Calculated properties

formula  symmetry  case  theory  B$_0$ [GPa]  experimental value
t-zirconia  -  under 5 GPa  PBEsol  217  ZrO2 (P21/c): bulk modulus 159 GPa (powder, 298 K, synchrotron X-ray diffraction under hydrostatic pressure)
tetragonal BaRhNiGa2  I-4m2  -  PET-OMat-S (machine-learned potential)  53  -